trigonal Mg2C [#164]; PBEsol; cell volume per atom: 14.7 A^3/atom
monoclinic SrTeH6 [#12]; LDA; cell volume per atom: 20.2 A^3/atom
hexagonal AlV4MgC2 [#187]; r2SCAN+D3(BJ); cell volume per atom: 12.3 A^3/atom
1T'-TaTe2 [C2/m]; LDA; cell volume per atom: 25.1 A^3/atom [expt.: volume = 26.32 Å³/atom (diffraction)]
BeZn3S4 [Fmm2]; PBEsol (remark: doubtful: it relaxed to a cell whose proportions differ from the given one's by over 8%); cell volume per atom: 17.8 A^3/atom
rhombohedral AlTa6Ti8 [#148]; PBEsol; cell volume per atom: 17.0 A^3/atom
α-GaN; r2SCAN; cell volume per atom: 11.4 A^3/atom [expt.: volume = 11.52 Å³/atom (diffraction)]
tetragonal SnCaSe2 [#123]; PET-MAD-S 1.6 (machine-learned potential); cell volume per atom: 26.8 A^3/atom
HfZr2Ru9C3 [P-3m1]; r2SCAN; cell volume per atom: 13.5 A^3/atom
triclinic Sn2Hg2Ag3CuS4Se4 [#1]; GAM; cell volume per atom: 28.0 A^3/atom
tetragonal AuSeO4 [#82]; PBEsol; cell volume per atom: 14.8 A^3/atom
tetragonal CuUBa2O6 [#87]; r2SCAN; cell volume per atom: 14.9 A^3/atom
orthorhombic Cu4Pt2TaTi [#25]; r2SCAN; cell volume per atom: 13.8 A^3/atom
LiO2 [Pa-3]; BEEF-vdW; cell volume per atom: 9.8 A^3/atom [expt.: LiO2 (Fm-3m): volume = 8.59 Å³/atom (diffraction)]
NiAs-type AlP; LDA; cell volume per atom: 15.6 A^3/atom
tetragonal Ti2LaSrO6 [#123]; PBEsol; cell volume per atom: 11.9 A^3/atom
rhombohedral SnP [#166]; r2SCAN+D3(BJ); cell volume per atom: 26.7 A^3/atom
tetragonal AgDySb2 [#129]; r2SCAN; cell volume per atom: 24.8 A^3/atom [expt.: volume = 23.78 Å³/atom (diffraction)]
tetragonal Sn2Pb3S4Se [#107]; PBEsol; cell volume per atom: 25.4 A^3/atom
NbRh [Pmma]; PET-MAD-S 1.6 (machine-learned potential); cell volume per atom: 15.7 A^3/atom [expt.: NbRh (P4/mmm): volume = 15.38 Å³/atom (diffraction)]
monoclinic Ni3Pt5Co2 [#12]; PET-OMat-S (machine-learned potential); cell volume per atom: 13.4 A^3/atom
orthorhombic NiPdGeSi [#26]; r2SCAN; cell volume per atom: 14.0 A^3/atom
cubic Sn4AuAg3Sb4 [#215]; optB88-vdW; cell volume per atom: 27.4 A^3/atom
ZrFe4Si2 [P42/mnm]; HSE06 (remark: doubtful); cell volume per atom: 14.0 A^3/atom
rhombohedral RhTeBr [#160]; r2SCAN+rVV10; cell volume per atom: 25.2 A^3/atom
rhombohedral MoV3Ta2 [#166]; r2SCAN+SOC; cell volume per atom: 15.4 A^3/atom
orthorhombic In5GaP3Sb3 [#25]; PET-MAD-S 1.6 (machine-learned potential); cell volume per atom: 29.1 A^3/atom
La2LuNiAl3Ge2 [Amm2]; r2SCAN; cell volume per atom: 21.0 A^3/atom
PdPtF8 [Imm2]; SevenNet-0 (machine-learned potential); cell volume per atom: 13.9 A^3/atom
tetragonal Bi2PdLa [#129]; r2SCAN+SOC; cell volume per atom: 27.5 A^3/atom
monoclinic In2Ag3Ca2 [#12]; PBEsol; cell volume per atom: 23.2 A^3/atom
orthorhombic Ni3RhSi2 [#26]; PBEsol; cell volume per atom: 11.4 A^3/atom